At the r2SCAN meta-GGA level, a (001)-oriented Yb<sub>3</sub>Sn<sub>5</sub> surface (Cmcm, #63) shows a surface energy of 0.73 J m⁻². According to r2SCAN meta-GGA, GaAlN<sub>2</sub> (Pna2<sub>1</sub>, #33) (temperature: 300) has a max. principal κ<sub>L</sub> (300 K, BTE, r2SCAN) of 109.07 W m⁻¹ K⁻¹, an average lattice thermal conductivity κ<sub>L</sub> at 300 K without isotope scattering (Boltzmann transport equation, r2SCAN) of 112.68 W m⁻¹ K⁻¹, a τ<sub>4ph</sub>⁻¹/τ<sub>tot</sub>⁻¹ for heat-carrying modes (r2SCAN-BTE, T = 300 K) of 2.0 %, a thermal-conductivity-weighted median phonon mean free path at 300 K from r2SCAN BTE calculations of 798.9 nm, a r2SCAN phonon thermal conductivity in the a direction at 300 K from Boltzmann transport theory of 107.67 W m⁻¹ K⁻¹ and a lattice thermal conductivity along the b axis at 300 K (BTE, r2SCAN) of 107.86 W m⁻¹ K⁻¹. At the r²SCAN+rVV10 level, InAlO2 (R-3m) shows an elastic shear modulus of 103 GPa and a Young's modulus of 258 GPa. According to Boltzmann equation in r²SCAN, Cu<sub>2</sub>SnSe<sub>2</sub>S (Cmc2<sub>1</sub>, #36) has a proportion of κ<sub>L</sub> due to wave-like phonon tunnelling at 300 K (Boltzmann equation, r2SCAN) of 2.26 % and a mean fractional phonon linewidth ⟨Γ/ω⟩ at T = 300 K from r²SCAN of 3.5 %. According to Boltzmann equation in the hybrid HSE06, Bi<sub>2</sub>FeGaO<sub>6</sub> (P1, #1) (temperature: 300) (remark: without scattering by spins) has an average lattice thermal conductivity at 300 K from the Boltzmann transport equation (HSE06) of 2.51 W m⁻¹ K⁻¹, a HSE06-BTE phonon thermal conductivity at 300 K, minimised over all directions of 1.53 W m⁻¹ K⁻¹ and a max-to-min anisotropy ratio of the phonon thermal conductivity at 300 K from HSE06 BTE calculations of 2.27. According to HSE06 hybrid DFT, Y<sub>2</sub>O<sub>2</sub>(O<sub>2</sub>) (C2/m, #12) has an aa component of the lattice thermal conductivity tensor at 300 K (phonon Boltzmann equation, DFT-HSE06) of 17.56 W m⁻¹ K⁻¹, a κ<sub>L</sub> along b at 300 K (BTE, HSE06) of 17.84 W m⁻¹ K⁻¹, a lattice part of the thermal conductivity parallel to c at 300 K (Boltzmann transport theory, HSE06 hybrid DFT) of 15.27 W m⁻¹ K⁻¹, a phonon MFP at 50% of cumulative κ<sub>L</sub> at 300 K from the HSE06 Boltzmann transport equation of 43.4 nm, a mean phonon thermal conductivity κ<sub>ph</sub> at 300 K for isotopically pure material (Boltzmann transport, HSE06) of 16.95 W m⁻¹ K⁻¹ and a four-phonon scattering fraction for heat-carrying phonons at 300 K (BTE, HSE06) of 3.3 %. At the Boltzmann equation in r²SCAN+rVV10, with S's mass set to 127.6 level, Zn5Te4S (Imm2) (temperature: 300, mass of: S, mass: 127.6) shows an off-diagonal share of the phonon thermal conductivity at 300 K from r2SCAN Boltzmann transport with one atomic species assigned a different mass of 2.40 %, a relative weight of four-phonon processes in the scattering of heat-conducting phonons at 300 K after changing the mass of one atomic species (r2SCAN Boltzmann transport) of 14.9 %, a Λ<sub>50</sub> at 300 K (phonon BTE, r2SCAN, mass of one element changed) of 154.9 nm, a κ<sub>L</sub> along a at 300 K (BTE, r2SCAN, one element's mass modified) of 9.93 W m⁻¹ K⁻¹, a κ<sub>L</sub> along b at 300 K (r2SCAN, phonon BTE, modified mass for one element) of 9.40 W m⁻¹ K⁻¹ and a κ<sub>ph</sub> ∥ c (300 K, phonon BTE, DFT-r2SCAN, modified mass for one element) of 10.16 W m⁻¹ K⁻¹. At the r2SCAN meta-GGA level, BCuNi3Tb (P6/mmm) shows an electrical resistivity due to phonon scattering at 300 K in the direction of highest conductivity, calculated with r²SCAN of 11.71 μΩ·cm. At the r2SCAN meta-GGA level, a (001)-oriented Mg<sub>4</sub>ZrPd<sub>15</sub> surface (P4/mmm, #123) shows a surface energy of 1.51 J m⁻². According to r2SCAN meta-GGA, Ta<sub>3</sub>Zn<sub>2</sub>N (P4<sub>1</sub>32, #213) has a theoretical density of 13.61 g/cm3, a decomposition energy (negative if stable) of 14 meV atom⁻¹, a cohesive energy E<sub>c</sub> of 5.88 eV/atom and a DOS at E<sub>F</sub> of 0.16 per eV per atom. According to r²SCAN+rVV10, the (100) surface of Li4Ba3As4 (Immm) has a surface energy of 0.81 J m⁻². According to r2SCAN meta-GGA, a (110)-oriented Ca<sub>2</sub>ZrTiSi<sub>2</sub>O<sub>10</sub> surface (P-1, #2) has a surface energy of 0.85 J m⁻². According to a thermal average over PBEsol's bands (fitted to HSE06's), wurtzite BeO (P63mc) has a HSE06 conductivity effective mass of electrons of 0.591 m0. According to r2SCAN meta-GGA, yttrium platinum antimonide (F-43m, #216) has a theoretical density of 9.44 g/cm3, a decomposition energy (negative if stable) of -173 meV atom⁻¹ and a cohesive energy E<sub>c</sub> of 5.47 eV/atom. According to r²SCAN, from the Fermi surface, SrCoGa<sub>4</sub> (Pmma, #51) has a direction-averaged plasma frequency of 3.70 eV. According to Boltzmann equation in the hybrid HSE06, cobaltous sulfate (Cmcm, #63) has an off-diagonal share of the phonon thermal conductivity at 300 K calculated with HSE06 of 5.97 % and a HSE06 average phonon linewidth-to-frequency ratio at 300 K of 2.6 %. According to r²SCAN+rVV10, Cd<sub>4</sub>Te<sub>3</sub>S (P3m1, #156) has a formation enthalpy of -0.55 eV/atom. At the r²SCAN+rVV10 level, orthorhombic palladium diselenide shows an average volume per atom of 21.9 A^3/atom. Experiment gives it a volume of 21.20 Å³/atom (diffraction). According to r²SCAN+rVV10, Zr<sub>3</sub>Bi<sub>2</sub>Sb (Cmcm, #63) has an elastic shear modulus of 59 GPa and a Young's modulus of 148 GPa. According to r²SCAN's bands with HSE06's correction to the gap (with spin-orbit coupling), Mg<sub>2</sub>Ge<sub>2</sub>As<sub>3</sub>P (C2, #5) (temperature: 900, carriers: electrons, doping: 19) has a calculated band gap in the presence of spin-orbit coupling of 1.73 eV. At the r²SCAN+rVV10 level, a (201)-oriented Hf<sub>2</sub>ZrN<sub>4</sub> surface (Pnma, #62) (remark: perhaps lowered by a distortion) shows a surface energy of 2.11 J m⁻². According to r2SCAN meta-GGA, As<sub>2</sub>TeSe<sub>2</sub> (C2/m, #12) has a K<sub>0</sub> of 18 GPa. At the r2SCAN meta-GGA level, ScAg<sub>5</sub> (C2/m, #12) shows an average volume per atom of 17.9 A^3/atom. At the HSEsol level, chalcopyrite ZnSnP2 (I-42d) shows a calculated lowest direct bandgap of 1.74 eV, a calculated band gap in the presence of spin-orbit coupling of 1.70 eV, a theoretical density of 4.61 g/cm3 and a decomposition energy (negative if stable) of -15 meV atom⁻¹. Experiment gives it a band gap of 1.66 eV (chalcopyrite, at Γ), a band gap of 1.66 eV and a density of 4.53 g/cm³ (chalcopyrite, from lattice constants).